Simulation summary

Task: estimate the evGW0@r²SCAN result for rhombohedral MgSeTe3Zn3 [R3m, no. 160].
Answer: theoretical E_g (direct) 2.754 eV

Task: estimate the HSE06 result for FrCs3Cl4 [Cmmm].
Answer: theoretical E_g (direct) 5.922 eV, G_VRH 6.15 GPa, Young's modulus (Voigt–Reuss–Hill average) 15.90 GPa, Poisson's ratio (Hill) 0.292, longitudinal wave velocity of the polycrystalline aggregate 2.421 km s⁻¹ and polycrystalline transverse sound velocity 1.312 km s⁻¹

Task: estimate the HSE06 result for rhombohedral Cd2S2Te3Zn3 [R3m, no. 160] (biaxial ε_∥ = +1.6%, (0001) plane).
Answer: theoretical E_g (direct) 1.056 eV, strain-induced change in total energy 4.067 meV/atom and mean biaxial stress (tension positive) 1.447 GPa

Task: estimate the r2SCAN result for trigonal AgH6KRbRh [P3m1, no. 156].
Answer: theoretical E_g (direct) 2.575 eV

Task: estimate the PBEsol result for cubic Cd3MgO4 [P-43m, no. 215] (ε = +1.5% along [110], all other strain components zero).
Answer: theoretical E_g (direct) 0.391 eV

Task: estimate the LDA result for KNO2 [Cm].
Answer: theoretical E_g (direct) 2.448 eV

Q: What does r2SCAN give for tetragonal CuMgP [P4/nmm, no. 129]?
A: The theoretical E_g (direct) is 0.918 eV.

Task: estimate the HSE06 result for rhombohedral BaILiO6Sr [R3, no. 146].
Answer: theoretical E_g (direct) 4.210 eV

Task: estimate the HSE06 result for tetragonal AgCa2InTe4 [I-42m, no. 121].
Answer: theoretical E_g (direct) 2.117 eV

Task: estimate the SG4 result for wurtzite BeO [P63mc, no. 186] (+2% strain applied along the [1-100] axis).
Answer: theoretical E_g (direct) 7.268 eV
As measured, unstrained BeO (P63mc) has a band gap of 10.6 eV.

Q: What does vdW-DF-cx give for monoclinic Cl2Cs2F4Ti [C2/m, no. 12]?
A: The theoretical E_g (direct) is 3.461 eV.

Task: estimate the HSE06 result for α-Bi2O3 [P21/c, no. 14] (P = 5 GPa).
Answer: theoretical E_g (direct) 3.417 eV
When Bi2O3 (β, tetragonal, P-421c) at ambient pressure is measured, the band gap is 2.58 eV.

Task: estimate the HSE06 result for MgCdZn3Se5 [R3m] (on the lattice of MgCdZn3S5).
Answer: theoretical E_g (direct) 2.606 eV

Q: What does RS-DDH give for trigonal MgS2Zn [P3m1, no. 156]?
A: The theoretical E_g (direct) is 4.139 eV.

Q: What does HSE06 give for monoclinic Ac2Cs2S3Se [Pm, no. 6] (+0.8% strain applied along the [100] axis)?
A: The theoretical E_g (direct) is 3.426 eV.

Q: What does HSEsol give for tetragonal CdS2SeZn2 [I-4m2, no. 119]?
A: The theoretical E_g (direct) is 2.284 eV.

Task: estimate the r2SCAN result for tetragonal As2KMg4P [P4/mmm, no. 123].
Answer: theoretical E_g (direct) 1.738 eV

Q: What does DSH give for tetragonal Cs2LiNaTe2 [P-4m2, no. 115]?
A: The theoretical E_g (direct) is 3.906 eV.

Task: estimate the DD-r²SCANH result for LiH2I [P21/m].
Answer: theoretical E_g (direct) 7.415 eV

Task: estimate the HSE06 result for rock-salt PbTe [Fm-3m] (+3.6% uniaxial strain along [111], other dimensions held).
Answer: theoretical E_g (direct) 1.216 eV, strain-induced change in total energy 8.521 meV/atom and axial stress under uniaxial loading (tensile positive) 2.155 GPa
When unstrained PbTe (rocksalt, Fm-3m) is measured, the smallest direct gap is 0.32 eV (300 K).

Q: What does r²SCAN+SOC give for KYSe2 [R-3m]?
A: The theoretical E_g (direct) is 3.041 eV.

Q: What does B1WC give for monoclinic KO2Rb [C2/c, no. 15]?
A: The theoretical E_g (direct) is 3.696 eV.

Task: estimate the PBEsol result for rhombohedral MgO3Si [R32, no. 155] (P = 8 GPa).
Answer: theoretical E_g (direct) 5.673 eV
Experimentally, MgO3Si (enstatite, Pbca) at ambient pressure has a band gap of 8.8 eV (300 K, normal-incidence specular reflectance).

Task: estimate the r²SCAN+SOC result for gamma-NOTa (biaxial ε_∥ = -2.4%, (100) plane).
Answer: theoretical E_g (direct) 2.796 eV
In the lab, unstrained NOTa (C2/m) shows a smallest direct gap of 2.59 eV (powder, optical).

Q: What does evGW0@r²SCAN give for monoclinic CdLiNaO2 [C2/m, no. 12] (under biaxial strain of +2.25% in the (001) plane, other dimensions fixed)?
A: The theoretical E_g (direct) is 2.655 eV.

Q: What does WC give for SnSi5C6 [P3m1]?
A: The theoretical E_g (direct) is 2.425 eV.

Task: estimate the r2SCAN result for tetragonal CCdN2 [I-42d, no. 122] (biaxial ε_∥ = -0.75%, (100) plane).
Answer: theoretical E_g (direct) 3.147 eV

Q: What does HSE06 give for monoclinic LaLuNb2O8 [Cm, no. 8] (under biaxial strain of +2% in the (001) plane, other dimensions fixed)?
A: The theoretical E_g (direct) is 4.534 eV.

Task: estimate the revPBE0 result for monoclinic GeS4Sc2 [C2/m, no. 12].
Answer: theoretical E_g (direct) 2.284 eV

Task: estimate the optB88-vdW result for tetragonal BaSr4Te5 [I4/mmm, no. 139].
Answer: theoretical E_g (direct) 1.679 eV

Task: estimate the PBEsol result for chalcopyrite MgP2Si (+2% strain applied along the [100] axis).
Answer: theoretical E_g (direct) 1.054 eV
Experiment gives unstrained MgP2Si (chalcopyrite, I-42d) a band gap of 2.34 eV (UV-vis-NIR transmittance).

Task: estimate the LDA (VWN) result for rhombohedral H2HfSe [R-3m, no. 166] (under biaxial strain of -3% in the (0001) plane, other dimensions fixed) (remark: doubtful: the gap is so narrow that the bands may be crossed or inverted).
Answer: theoretical E_g (direct) 0.682 eV